Calculated properties

[r2SCAN meta-GGA] BeCdPb2As4 (I-42m): ρ = 6.552 g cm⁻³, mean nearest-neighbour distance = 2.433 Å, lattice parameter along the a axis = 6.044 Å, c lattice constant = 11.59 Å, mean bond length at the Pb site for 4-fold coordination = 2.725 Å
[r2SCAN meta-GGA] Mo2WPt6Cu2Ni (Amm2): ρ = 16.84 g cm⁻³, mean nearest-neighbour distance = 2.675 Å, lattice parameter along the a axis = 7.502 Å, b-axis length = 3.896 Å, c lattice constant = 11.69 Å, mean bond length at the Cu site for 12-fold coordination = 2.697 Å
[r2SCAN meta-GGA] ordered In0.25Al0.375Ga0.375P0.75Sb0.25 (Cm): ρ = 4.145 g cm⁻³, mean nearest-neighbour distance = 2.430 Å, lattice parameter along the a axis = 27.68 Å, b-axis length = 4.053 Å, c lattice constant = 7.008 Å, interaxial angle β in the conventional cell = 104.7 °
[rev-vdW-DF2] AlNi3Te4Br4 (P1): ρ = 6.018 g cm⁻³, mean nearest-neighbour distance = 2.533 Å, lattice parameter along the a axis = 6.751 Å, b-axis length = 7.240 Å, c lattice constant = 7.278 Å, mean bond length at the Ni site for 6-fold coordination = 2.579 Å
[DFT (PBEsol)] Nb4CrFeB4 (P4/m): ρ = 7.791 g cm⁻³, mean nearest-neighbour distance = 2.155 Å, lattice parameter along the a axis = 5.865 Å, c lattice constant = 3.239 Å, mean bond length at the Fe site for 4-fold coordination = 2.390 Å, mean bond length at the Cr site for 4-fold coordination = 2.362 Å
[HSE06 hybrid DFT] ordered BeZn0.75Cd0.25S0.5Te1.5 (Fmm2): ρ = 5.106 g cm⁻³, mean nearest-neighbour distance = 2.445 Å, lattice parameter along the a axis = 8.074 Å, b-axis length = 8.138 Å, c lattice constant = 23.25 Å, mean bond length at the Cd site for 4-fold coordination = 2.752 Å
[r2SCAN+rVV10] MoVPtWSe8 (P2): ρ = 7.497 g cm⁻³, mean nearest-neighbour distance = 2.471 Å, lattice parameter along the a axis = 5.958 Å, b-axis length = 6.929 Å, c lattice constant = 6.212 Å, interaxial angle β in the conventional cell = 90.52 °
[r2SCAN meta-GGA] Hf2Zr3Al (Amm2): ρ = 8.399 g cm⁻³, mean nearest-neighbour distance = 3.051 Å, lattice parameter along the a axis = 5.019 Å, b-axis length = 9.432 Å, c lattice constant = 5.493 Å, mean bond length at the Hf site for 12-fold coordination = 3.127 Å
[r2SCAN+rVV10] ordered Ge2ZnO2Br1.5Cl0.5 (P1): ρ = 4.900 g cm⁻³, mean nearest-neighbour distance = 2.145 Å, lattice parameter along the a axis = 6.093 Å, b-axis length = 6.725 Å, c lattice constant = 6.992 Å, mean bond length at the Cl site for 2-fold coordination = 2.439 Å
[r2SCAN meta-GGA] HfSiO4 (I41md): ρ = 7.402 g cm⁻³, mean nearest-neighbour distance = 1.804 Å, lattice parameter along the a axis = 6.382 Å, c lattice constant = 5.961 Å, mean bond length at the Hf site for 6-fold coordination = 2.051 Å, mean bond length at the Si site for 6-fold coordination = 1.840 Å [experiment: HfSiO4 (zircon type (hafnon), I41/amd): density = 6.95 g/cm³ (synthetic)]
[DFT (PBEsol)] Mn4Ga4AlIn3 (Imm2) (remark: not the ground state): ρ = 7.009 g cm⁻³, mean nearest-neighbour distance = 2.536 Å, lattice parameter along the a axis = 5.416 Å, b-axis length = 8.621 Å, c lattice constant = 8.830 Å, mean bond length at the Al site for 10-fold coordination = 2.755 Å
[HSE06 hybrid DFT] Pb4CdTe2S3 (Immm): ρ = 7.463 g cm⁻³, mean nearest-neighbour distance = 2.909 Å, lattice parameter along the a axis = 4.270 Å, b-axis length = 6.274 Å, c lattice constant = 21.47 Å, mean bond length at the Te site for 6-fold coordination = 3.125 Å
[r2SCAN meta-GGA] Pb4Sb2O (I4mm): ρ = 8.957 g cm⁻³, mean nearest-neighbour distance = 2.713 Å, lattice parameter along the a axis = 4.869 Å, c lattice constant = 17.02 Å, mean Pb NN distance = 2.580 Å
[r2SCAN meta-GGA] MgHgS2 (Pmn21): ρ = 4.949 g cm⁻³, mean nearest-neighbour distance = 2.475 Å, lattice parameter along the a axis = 4.105 Å, b-axis length = 8.159 Å, c lattice constant = 5.790 Å, mean bond length at the S site for 4-fold coordination = 2.509 Å
[HSE06 hybrid DFT] Sr3Pb2Nb4O15 (P3m1): ρ = 6.676 g cm⁻³, mean nearest-neighbour distance = 2.040 Å, lattice parameter along the a axis = 5.669 Å, c lattice constant = 11.52 Å, mean bond length at the Sr site for 12-fold coordination = 2.840 Å
[HSE06 hybrid DFT] Cu4Mg2TiSnS2Te6 (Cm): ρ = 5.014 g cm⁻³, mean nearest-neighbour distance = 2.455 Å, lattice parameter along the a axis = 11.80 Å, b-axis length = 8.544 Å, c lattice constant = 8.532 Å, interaxial angle β in the conventional cell = 90.65 °
[DFT (PBEsol)] ordered Zn0.5Mg0.25Cd0.25S0.75Se0.25 (Pm): ρ = 4.151 g cm⁻³, mean nearest-neighbour distance = 2.387 Å, lattice parameter along the a axis = 5.667 Å, b-axis length = 3.966 Å, c lattice constant = 7.878 Å, interaxial angle β in the conventional cell = 90.10 °
[r2SCAN meta-GGA] MnZn11Ga (Cm): ρ = 7.025 g cm⁻³, mean nearest-neighbour distance = 2.541 Å, lattice parameter along the a axis = 9.735 Å, b-axis length = 8.389 Å, c lattice constant = 6.880 Å, interaxial angle β in the conventional cell = 134.8 °
[r2SCAN meta-GGA] Ti3Au3Zn3Al2Ga (P-1): ρ = 9.352 g cm⁻³, mean nearest-neighbour distance = 2.758 Å, lattice parameter along the a axis = 5.567 Å, b-axis length = 5.598 Å, c lattice constant = 6.869 Å, mean bond length at the Ga site for 12-fold coordination = 2.809 Å
[DFT (PBEsol)] Ba2Fe3CuGa10 (Cm): ρ = 6.876 g cm⁻³, mean nearest-neighbour distance = 2.501 Å, lattice parameter along the a axis = 11.02 Å, b-axis length = 6.976 Å, c lattice constant = 8.131 Å, interaxial angle β in the conventional cell = 111.6 °
[HSE06 hybrid DFT] cadmium germanium diphosphide chalcopyrite: ρ = 4.566 g cm⁻³, mean nearest-neighbour distance = 2.392 Å, lattice parameter along the a axis = 5.759 Å, c lattice constant = 10.83 Å, mean bond length at the Ge site for 4-fold coordination = 2.333 Å [experiment: density = 4.48 g/cm³ (chalcopyrite), a = 5.741, c = 10.775 Å]
[r2SCAN meta-GGA] ordered Cd0.25Hg0.25Zn0.5SnSb2 (C2): ρ = 5.887 g cm⁻³, mean nearest-neighbour distance = 2.706 Å, lattice parameter along the a axis = 9.085 Å, b-axis length = 12.95 Å, c lattice constant = 9.079 Å, interaxial angle β in the conventional cell = 90.05 °
[HSE06+D3] gamma-H4NBr (P4/nmm): ρ = 2.418 g cm⁻³, mean nearest-neighbour distance = 1.254 Å, lattice parameter along the a axis = 5.721 Å, c lattice constant = 4.109 Å, mean bond length at the Br site for 4-fold coordination = 2.366 Å [experiment: a = 4.034 Å (tetragonal CsCl type, below -38 C); H4NBr (solid, Pm-3m): density = 2.43 g/cm³ (298 K)]
[DFT (PBEsol)] ordered In0.75Ga0.25 (Fmmm): ρ = 7.267 g cm⁻³, mean bond length at the In site for 12-fold coordination = 3.225 Å